Calculated properties

Formula; Space group; Case; Functional; Result; experimental value
CoPdZrSi2; F222; -; DFT-r2SCAN; density of states within about 0.4 eV of the Fermi level 0.582 states/eV per atom; -
Pd3Te8; R-3; +2.4% uniaxial strain along [0001]; DFT-HSE06; density of states within about 0.4 eV of the Fermi level 0.428 states/eV per atom; -
MgMnCl6; P312; -; DFT-PBEsol; "hole mass (harmonic mean over directions) 2.349 m_e; largest spin moment on one atom 2.744 μB; magnetocrystalline anisotropy (positive for an easy axis) -0.011 meV/atom; magnetocrystalline anisotropy per volume (positive for an easy axis) -0.090 MJ/m³; orbital moment of the most magnetic element -0.003 μB"; -
CdAlNO; Pmc2_1; -; MACE-MPA-0 (machine-learned potential); bulk modulus 125 GPa; -
TiNiC2; P4/nmm; -; PET-OMat-S (machine-learned potential); bulk modulus 203 GPa; -
CoPd2; C2/m; spins ferromagnetic; DFT-r2SCAN; volume 13.9 Å³ per atom; -
Sc3Cu2Cd; P4/mmm; -; DFT-r2SCAN; "density of states within about 0.2 eV of the Fermi level 0.636 states/eV per atom; shear modulus (Hill average) 43.17 GPa; Young's modulus (Hill average) 110.9 GPa; elastic constant C11 131.1 GPa; elastic constant C12 60.00 GPa; elastic constant C13 68.50 GPa"; -
cubic Hf3N4; I-43d; +2.4% uniaxial strain along [111]; MGGAC; electron effective mass 0.42 electron masses; -
LaKSeTe; R3m; on the lattice of LaTlSeTe; DFT-r2SCAN; "shear modulus (Hill average) 19.05 GPa; Young's modulus (Hill average) 47.67 GPa; elastic constant C11 64.39 GPa; elastic constant C12 19.46 GPa; elastic constant C13 19.60 GPa"; -
MoSnS2Te2; P-3m1; on the lattice of ZrSnS2Te2; DFT-HSE06; largest spin moment on one atom 2.204 μB; -
Ru6Co4CuNi; P3m1; -; PET-OMat-S (machine-learned potential); formation energy 0.11 eV per atom; -
NdCuGa3; I4mm; -; HSE12; "density of states within about 0.2 eV of the Fermi level 0.221 states/eV per atom; spin polarisation near the Fermi level -3.39 %; largest spin moment on one atom 3.050 μB"; ordered moment 2.13 μB (single crystal, for Nd, 0.3 K, single-crystal neutron diffraction)